DFT results

## alpha-CsSb (space group P212121)
HSE06 results
calculated lowest direct bandgap: 1.09 eV
experimental value: band gap = 0.8 eV

## orthorhombic MgSnN2 (magnesium tin nitride) (space group Pmc2_1)
HSE06 results
calculated lowest direct bandgap: 2.13 eV
experimental value: MgSnN2 (alloy, Fm-3m): band gap = 2.3 eV

## benitoite-type KCaP3O9
HSE06 results
calculated lowest direct bandgap: 7.21 eV

## trigonal SrMg2Sb2 (strontium magnesium antimonide) (space group P-3m1)
r2SCAN results
calculated lowest direct bandgap: 2.12 eV

## C14H7O3N2Cl2F (space group P-1)
HSE06 results
calculated lowest direct bandgap: 3.26 eV

## orthorhombic LiSi3P3 (space group Pbam)
HSE06 results
calculated lowest direct bandgap: 2.01 eV

## trigonal CaBi2O6 (calcium bismuth oxide) (space group P-31m)
r2SCAN results
calculated lowest direct bandgap: 1.83 eV

## orthorhombic HgCd2Se2S (space group Cmc2_1)
HSE06 results
calculated lowest direct bandgap: 1.20 eV
calculated E_gap with SO coupling: 1.11 eV

## rhombohedral Ba2NBr (space group R-3m)
HSE06 results
calculated lowest direct bandgap: 1.96 eV

## w-boron nitride
HSE06 results
calculated lowest direct bandgap: 9.95 eV
experimental value: BN (hexagonal (layered), P63/mmc): smallest direct gap = 6.42 eV (film, 300 K, photocurrent excitation spectroscopy)

## double perovskite barium indium niobate
HSE06 results
calculated lowest direct bandgap: 5.17 eV

## orthorhombic Sr3Fe2O5 (strontium iron oxide) (space group Immm)
HSE06 results
calculated lowest direct bandgap: 2.34 eV
density: 5.21 g/cm³
E_compound − E_competing phases: 0 meV atom⁻¹

## Gd3SbO7 (space group Cmcm)
HSE06 results
calculated lowest direct bandgap: 4.94 eV

## orthorhombic Ba4InSbO8 (space group Cmmm)
HSE06 results
calculated lowest direct bandgap: 4.28 eV
calculated E_gap with SO coupling: 4.19 eV

## CaAgAsO4 (space group Cmcm)
HSE06 results
calculated lowest direct bandgap: 4.10 eV

## RbK(OH)2 (space group P21)
HSE06 results
calculated lowest direct bandgap: 5.55 eV

## diopside (calcium magnesium disilicate) (space group C2/c)
HSE06 results
calculated lowest direct bandgap: 7.03 eV

## PbFCl-type calcium chlorofluoride
HSE06 results
calculated lowest direct bandgap: 7.29 eV

## orthorhombic TlOH·H2O (space group Cmc2_1)
HSE06 results
calculated lowest direct bandgap: 4.09 eV

## double perovskite strontium aluminum tantalate
HSE06 results
calculated lowest direct bandgap: 5.23 eV
calculated E_gap with SO coupling: 5.13 eV

## monoclinic YBr2Cl (space group C2/m)
HSE06 results
calculated lowest direct bandgap: 5.04 eV

## orthorhombic OsSi2 (osmium disilicide) (space group Cmce)
HSE06 results
calculated lowest direct bandgap: 1.56 eV
calculated E_gap with SO coupling: 1.40 eV
experimental value: band gap = 1.4 eV (orthorhombic)

## trigonal Mg2GeO4 (magnesium orthogermanate) (space group P-3m1)
HSE06 results
calculated lowest direct bandgap: 5.43 eV
calculated E_gap with SO coupling: 5.43 eV
experimental value: Mg2GeO4 (spinel, Fd-3m): optical gap = 5.1 eV (film, spectroscopic ellipsometry)

## tetragonal K2BaF4 (potassium barium fluoride) (space group I4_1/amd)
HSE06 results
calculated lowest direct bandgap: 8.06 eV
calculated E_gap with SO coupling: 8.00 eV